Q: What does PBEsol give for a (110)-oriented MgPb surface (space group P4/mmm) (slab thickness = 13.1 Å) (remark: doubtful: it includes the strain energy of another functional's geometry)?
A: The E_surf is 0.54 J m-2.

Task: estimate the PBE result for Zr3V (space group Fm-3m).
Answer: heat of formation 0.17 eV atom⁻¹

Q: What does LDA give for In2Ga2As3Sb (space group Pmm2)?
A: The calculated bandgap energy is 0.00 eV.

Q: What does r2SCAN give for ferroelectric LiTaO3 (space group R3c)?
A: The volume is 10.5 A^3/atom.
As measured, LiTaO3 (R3c) has a volume of 10.56 Å³/atom (diffraction).

Task: estimate the PBEsol result for a silver-for-nickel substitution (site 2 of 3) in Ni3PtSi4 (space group Pm) (substituted fraction x = 1/12).
Answer: substitution energy E_sub 2.49 eV

Q: What does r2SCAN give for a neutral zirconium antisite on the hafnium site in HfZr2N3 (space group P2_1/m) (24 atoms per supercell)?
A: The density of electronic states g(E) within roughly 0.4 eV on either side of the Fermi level is 0.305 states/eV per atom.

Task: estimate the r2SCAN result for PaC2 (space group I4/mmm).
Answer: calculated bandgap energy 0.00 eV

Task: estimate the PET-OMat-S (machine-learned potential) result for a neutral lithium antisite on the strontium site in LiSr3SbO6 (space group R-3c) (44-atom supercell, referenced to the pure elements).
Answer: E_form 3.31 eV

Q: What does PBE0@PBE give for KYCdN2 (space group P-4m2)?
A: The calculated bandgap energy is 1.66 eV.

Task: estimate the PBEsol result for a neutral oxygen interstitial in ZrTi4N5 (space group I4/m) (30 atoms per supercell).
Answer: displacement d_max of the most displaced host atom 0.392 Å

Task: estimate the r2SCAN result for ZrSnHf2Si2O12 (space group C2) (remark: doubtful: it includes the strain energy of another functional's geometry).
Answer: formation energy referenced to the P2 phases of SnHfSiO6 and ZrHfSiO6 -1.007 meV atom⁻¹

Task: estimate the PBE result for a germanium-for-antimony substitution (next to 4 Al) in GaAl2Sb3 (space group I-4m2) (substituted fraction x = 1/15) (remark: doubtful: it includes the strain energy of another functional's geometry).
Answer: substitution energy E_sub 0.89 eV

Task: estimate the PET-OMAD-S (machine-learned potential) result for a (010)-oriented ZrTiNbN3 surface (space group Imm2) (slab thickness = 8.8 Å).
Answer: E_surf 1.24 J m-2

Q: What does HSE06 give for V substituting for Si (site 1 of 2) in GeSi2N4 (space group Cc) (1 in 8)?
A: The calculated energy separation between the highest filled and lowest empty states is 2.547 eV, the total spin magnetic moment of the cell is 1 μ_B and the maximum local spin moment is 0.982 μ_B.

Q: What does PBE give for Li5CdAg6Sn4 (space group Fmm2)?
A: The heat of formation is -0.22 eV atom⁻¹.

Task: estimate the PBE0@PBE result for CdZn5S4Te2 (space group Cm).
Answer: calculated bandgap energy 2.31 eV

Task: estimate the r2SCAN result for a (311)-oriented SrB6 surface (space group Pm-3m) (slab thickness = 3.8 Å).
Answer: E_surf 2.17 J m-2

Task: estimate the LDA (VWN) result for a tin-for-titanium substitution in Hf2TiCN2 (space group P-3m1) (substituted fraction x = 1/4).
Answer: density of electronic states g(E) within roughly 0.4 eV on either side of the Fermi level 0.361 states/eV per atom

Task: estimate the PBEsol result for FeCo3Ni3Ge (space group P4mm).
Answer: cell length a 3.517 Å and c lattice constant 6.949 Å

Task: estimate the MACE-MPA-0 (machine-learned potential) result for YCo5 (space group P6/mmm).
Answer: heat of formation -0.10 eV atom⁻¹

Task: estimate the HSEsol result for a sheet of Cr4O4BrCl3.
Answer: net magnetic moment μ 1.00 μB per atom

Task: estimate the PBEsol result for the (110) surface of NdB6 (space group Pm-3m) (5.8 Å film).
Answer: average nearest-neighbor distance 1.853 Å, slab thickness d between the centres of the outermost atoms 4.639 Å and closest atom–atom distance 1.632 Å

Task: estimate the LDA result for TaWO4 (space group Cmmm).
Answer: bulk modulus B 308 GPa

Task: estimate the r2SCAN result for MoAlB (space group C2/c).
Answer: density of electronic states g(E) within roughly 0.4 eV on either side of the Fermi level 0.211 states/eV per atom